Computed values

We ran PBE on Hf3P2Se3 (P-62m) and found that its formation energy per atom is -0.9 eV per atom.
In experiments on Sb2S3 (Pnma), the volume is 24.16 Å³/atom (diffraction). When Sb2S3 (C2/m) is calculated with PBE+D3(BJ), the average volume per atom is 24 Å^3/atom.